Calculated properties

At the MS2 level, monoclinic GeSe4Sn (C2) (-1% uniaxial deformation along [100]) shows a computed Eg of 2.0 eV. According to r2SCAN+SOC, Nb3Ru4Cu (I4/mmm) has a density of electronic states g(E) within roughly 0.2 eV on either side of the Fermi level of 0.307 states/eV per atom. According to DFT (PBEsol), trigonal BiIrLaO6 (P312) has a total magnetic moment per atom of 0.1 μB per atom. When unstrained IrSiTa (Pnma) is measured, the volume is 14.64 Å³/atom (diffraction). At the WC level, cubic IrSiTa (F-43m) (-2.25% biaxial strain parallel to (001)) shows an atomic volume of 17 Å3/atom. According to SevenNet-l3i5 (machine-learned potential), Pb3SnS4 (C2/m) (-1.5% biaxial strain in the (001) plane) (remark: without LO-TO splitting) has a highest phonon wavenumber at q = 0 (without LO–TO splitting) of 237 cm-1. According to r2SCAN+rVV10, cubic radium telluride (Fm-3m) has an atomic volume of 47 Å3/atom. According to BEEF-vdW, trigonal GaY2Zn6 (P-3m1) (remark: doubtful: it includes the strain energy of another functional's geometry) has a formation energy from the elements of -0.3 eV atom⁻¹. According to DFT (PBEsol), Rb2AgBiCl6 (Fm-3m) (on the lattice of Cs2AgBiCl6) has a conduction-band effective mass of 0.37 m_0. According to PET-OMAD-S+D3(BJ) (machine-learned potential), ScSI (R-3m) has a stiffness matrix element C44 of 15.96 GPa and a VRH Poisson's ratio of 0.335. At the PET-MAD-S 1.6 (machine-learned potential) level, tetragonal TiW3 (P4/nmm) shows an atomic volume of 16 Å3/atom. According to r2SCANh, Pb2HfO4 (P42/mbc) has a computed Eg of 3.3 eV. At the HSEsol level, triclinic Ag4C2OS5 (P1) shows an atomic volume of 20 Å3/atom. According to DFT (PBEsol), orthorhombic AsCs2PSi (Ima2) has an atomic volume of 33 Å3/atom. According to BEEF-vdW, SbPSe (Immm) has a computed Eg of 0.0 eV. At the rVV10 level, rhombohedral SeSn3Te5 (R3) shows an atomic volume of 32 Å3/atom. At the DFT (r2SCAN) level, rhombohedral CCd2Sc2 (R-3m) shows a formation energy from the elements of -0.5 eV atom⁻¹. According to r2SCAN+rVV10, MgNiCu (Imma) has an atomic volume of 13 Å3/atom. According to PET-MAD-S 1.6 (machine-learned potential), trigonal Mg8OTe7 (P3m1) has an average κL at 300 K of 4.068 W/(m·K), a basal-plane (⊥ c) lattice thermal conductivity at T = 300 K of 4.055 W/(m·K), a κL,c(300 K) of 4.093 W/(m·K) and an isotopically pure lattice thermal conductivity κ_pure at 300 K, averaged over x, y and z of 4.185 W/(m·K). According to PET-OMat-S (machine-learned potential), monoclinic CuGa2LiSSe3 (Cm) has a Voigt–Reuss–Hill shear modulus of 25.70 GPa, an E_Hill of 66.01 GPa, a maximum zone-centre vibrational frequency of the computational cell of 396.9 cm-1, a LiCuGa2Se4–LiCuGa2S4 mixing energy (I-42m endmembers as reference) of 3.511 meV/atom, a VRH Poisson's ratio of 0.284 and a longitudinal sound velocity vl (polycrystalline) of 4.352 km/s. At the hybrid DFT (HSE06) level, rhombohedral Al2As5BGa2 (R3m) shows a computed Eg of 0.8 eV. According to hybrid DFT (HSE06), tetragonal NbPt4 (I4/m) has a density of electronic states g(E) within roughly 0.2 eV on either side of the Fermi level of 0.706 states/eV per atom. According to MACE-MPA-0 (machine-learned potential), tetragonal Ba2BeN2 (I4/mmm) (-0.75% uniaxial deformation along [100]) has an atomic volume of 20 Å3/atom. At the DFT (r2SCAN) level, rhombohedral As7GaIn6 (R3m) (remark: doubtful: the gap is so narrow that the bands may be crossed or inverted) shows a computed direct gap Eg,dir of 0.025 eV. According to DFT (PBEsol), orthorhombic Al9MoNbTa (Fmm2) has a lowest Γ-point phonon frequency excluding acoustic modes (imaginary reported as negative) of 87.71 cm-1, an electron-phonon coupling parameter of 0.517 and a mean free path of electrons at 300 K of 3.846 nm. At the DFT (PBEsol) level, tetragonal O4SiSn (I-4) (+3% biaxial strain parallel to (001)) (remark: without LO-TO splitting) shows a highest phonon wavenumber at q = 0 (without LO–TO splitting) of 941 cm-1. According to N12, BaAlGaTe4 (P-42m) has an atomic volume of 35 Å3/atom. According to r2SCAN+rVV10, rhombohedral PS3Sn (R-3) (remark: without LO-TO splitting) has a highest phonon wavenumber at q = 0 (without LO–TO splitting) of 560 cm-1. At the DFT (PBEsol) level, hexagonal AsN2PTi4 (P-6m2) shows a lowest Γ-point phonon frequency excluding acoustic modes (imaginary reported as negative) of 147.7 cm-1. Experiment gives unstrained Pb3O4 (red lead, P42/mbc) a band gap of 2.14 eV. According to DFT (LDA), orthorhombic red lead (Pbam) (+1.5% biaxial strain parallel to (100)) has a computed Eg of 0.6 eV. According to DFT (r2SCAN), Rb2NaAlH6 (Fm-3m) has a computed Eg of 2.9 eV. At the hybrid DFT (HSE06) level, trigonal Al4AsB2P5 (P3m1) (+1.5% biaxial strain parallel to (0001)) shows a relative change in the (0001) interplanar spacing of -0.643 %. According to DFT (PBEsol), rhombohedral AgCuSrZn (R3m) has a formation energy from the elements of -0.1 eV atom⁻¹.